DFT results

O<sub>6</sub>Si<sub>2</sub>Zr [C222], uniaxial strain ∥ [100]: -1%
functional: HSE06@PBE
calculated VBM–CBM gap: 6.7 eV

NbO<sub>8</sub>Si<sub>2</sub>Zr [I-4m2]
functional: WC
remark: doubtful
near-Fermi-level density of states (DOS, window half-width ≈ 0.4 eV): 0.248 states/eV per atom

rock-salt NTa
functional: optB88-vdW
average volume per atom: 11 Å^3/atom
measured: NTa (P6/mmm): volume = 11.31 Å³/atom (diffraction)

Ge<sub>4</sub>N<sub>8</sub>SiSn [R3m], (0001)-plane biaxial strain: -0.5%
functional: HSE06+D3(BJ)
calculated smallest direct gap: 2.828 eV